| compound | space group | case | functional | calculated VBM–CBM gap [eV] | measured |
|---|---|---|---|---|---|
| YAgAuIn | I-4m2 | - | HSE06 hybrid DFT | 0.00 | - |
| CaLa2O6Ti | R3, no. 146 | - | DFT (PBEsol) | 3.50 | - |
| O12Pb5Sn3 | P1, no. 1 | -0.5% biaxial strain in the (001) plane | DFT-LDA | 0.83 | - |
| Pd2V3 | I4/mmm, no. 139 | - | HSE12s | 0.00 | - |
| Hg2Se3TeZn2 | P3m1, no. 156 | on the lattice of Cd2Hg2Se3Te | N12-SX | 0.29 | - |
| Cd2O7Zn5 | R3m, no. 160 | - | HSE06 hybrid DFT | 1.33 | - |
| CdF6SrZn | P312, no. 149 | +2% biaxial strain in the (0001) plane | r2SCAN+D4 | 4.80 | - |
| MgS2Sr | P4/mmm, no. 123 | - | HSE06 hybrid DFT | 2.57 | - |
| Nowotny–Juza lithium zinc nitride | - | - | PBEsol+D3(BJ) | 0.58 | band gap 1.98 eV (photoacoustic spectroscopy) |
| AlBInP3 | Cm, no. 8 | +2.4% uniaxial strain along [010] | rMGGAC | 1.11 | - |
| CHf2Sn | R-3m, no. 166 | - | r2SCAN meta-GGA | 0.00 | - |
| CuO2Sn | P6_3/mmc, no. 194 | - | HSE06 hybrid DFT | 0.00 | - |